At the r2SCAN level, B11 TiAg (space group P4/nmm) shows a unit-cell parameter a of 2.901 Å and a length of lattice vector c of 8.172 Å. Measurements on TiAg (P4/nmm) find a = 2.903 Å.

At the r2SCAN level, C15 YFe2 (space group Fd-3m, #227) shows a unit-cell parameter a of 7.360 Å. Experimentally, YFe2 (Fd-3m) has a = 7.357 Å (C15 cubic Laves phase, 300 K, powder XRD).